Formula	Space group	System	measured	Functional	Remark	Result
Pt₄S₂Se₅Te	P3m1	biaxially strained by +1% in the (0001) plane	-	optB88-vdW	-	calculated E_gap 0.00 eV
LuPdSn	P-62m	-	-	PBEsol+U	-	density of states N(E) averaged over approximately EF ± 0.2 eV 0.349 states/eV per atom
δ1-MoN	-	-	-	DFT-r2SCAN	without LO-TO splitting	highest-frequency Γ mode without LO–TO splitting 502 cm-1
HgZn₄STe₄	I4̄	-	-	HLE16	-	electron effective mass m* 0.15 m₀
SrGa₃	R3̄m	-	-	WC	-	density of states N(E) averaged over approximately EF ± 0.2 eV 0.336 states/eV per atom; average electron speed at the Fermi level 7.734 10⁵ m/s
antifluorite Na₂Se	-	-	a = 6.823 Å (antifluorite), density = 2.63 g/cm³ (283 K)	DFT-PBEsol	-	unit-cell parameter a 6.762 Å; density 2.684 g/cc; mean nearest-neighbour distance 2.928 Å; average distance from Se to its 8 nearest neighbors 2.928 Å
TaTiWMo	F-43m	-	-	DFT-r2SCAN	-	cell volume per atom 16.3 Å^3/atom
Sr₂NbO₄	I4/mmm	20 GPa	-	AM05	-	cell volume per atom 13.1 Å^3/atom
CsK₂Ag₃C₆	C2/m	-	-	DFT-HSE06	doubtful: it includes the strain energy of another functional's geometry	mixing energy relative to CsAgC₂ and KAgC₂ in the P4/mmm structure 12.97 meV/atom
15R-SiC	-	-	SiC (P3m1): volume = 10.34 Å³/atom (diffraction)	r2SCAN+D3(BJ)	-	cell volume per atom 10.2 Å^3/atom
hexagonal close-packed Al	-	under +2.4% shear between [11̄00] and [0001]	-	DFT-HSE06	without LO-TO splitting	highest-frequency Γ mode without LO–TO splitting 309 cm-1
YIn₄As₅	I4̄m2	-	-	DFT-HSE06	-	calculated E_gap 0.66 eV
YBS₃	C2/m	biaxially strained by +0.75% in the (001) plane	-	DFT-r2SCAN	without LO-TO splitting	highest-frequency Γ mode without LO–TO splitting 673 cm-1
wurtzite CdS	P6₃mc	biaxially strained by +3% in the (0001) plane	unstrained CdS (hexagonal, P63mc): a = 4.135, c = 6.749 Å, density = 4.82 g/cm³ (298 K)	DFT-r2SCAN	-	unit-cell parameter a 4.293 Å; cell length c 6.573 Å; density 4.574 g/cc; mean nearest-neighbour distance 2.570 Å; minimum distance from Cd to its nearest neighbors 2.570 Å; distance from Cd to its farthest first-shell neighbor 2.580 Å
CsLuS₂	R3̄m	-	-	OFR2	-	cell volume per atom 26.9 Å^3/atom
FePd₃Al₄	P4/mmm	-	-	SOGGA	-	density of states N(E) averaged over approximately EF ± 0.2 eV 0.379 states/eV per atom; GH 81.29 GPa; VRH Young's modulus 212.1 GPa; C11 258.4 GPa; C12 136.8 GPa; C13 149.5 GPa